Q: What does DFT (PBE) give for rhombohedral ordered In0.5Al0.5P0.5As0.5 (space group R3m)?
A: The computed direct gap Eg,dir is 0.539 eV.

Q: What does DFT (PBEsol) give for rhombohedral ordered Sc0.5In0.5N (space group R-3m) (under an applied pressure of 12 GPa)?
A: The computed electronic band gap is 1.9 eV.

As measured, unstrained BaO3Ti (P4mm) has a smallest direct gap of 3.05 eV (298 K, optical absorption).
Q: What does HSE06 hybrid DFT give for rhombohedral BaO3Ti (space group R3m) ((0001) biaxial strain, ε = -1%)?
A: The computed direct gap Eg,dir is 3.975 eV.

Experimentally, unstrained O3W (P21/c) has a volume of 13.24 Å³/atom (diffraction).
Task: estimate the SevenNet-l3i5 (machine-learned potential) result for cubic O3W (under uniaxial strain of -4.5% in the [001] direction).
Answer: atomic volume 14 Å3/atom

Q: What does DFT (PBEsol) give for trigonal ordered Cd0.5Mg0.5S0.5Se0.5 (space group P3m1) ((11-20) biaxial strain, ε = +0.5%)?
A: The electron effective mass is 0.16 m0.

Task: estimate the PBE+U result for rhombohedral Al15Er4Gd (space group R-3m).
Answer: atomic volume 19 Å3/atom

Task: estimate the MACE-MPA-0 (machine-learned potential) result for In4Ga3AlN8 (space group P3m1).
Answer: polycrystalline shear modulus in the Voigt-Reuss-Hill approximation 61.59 GPa, E_VRH 158.8 GPa, elastic stiffness constant C11 206.1 GPa, elastic stiffness constant C12 81.15 GPa, elastic stiffness constant C13 75.97 GPa and elastic stiffness constant C33 258.7 GPa

Q: What does DFT (PBEsol) give for NbAs (space group I41md)?
A: The frequency of the lowest Γ-point optical mode (negative values denote imaginary frequencies) is 150.2 cm⁻¹.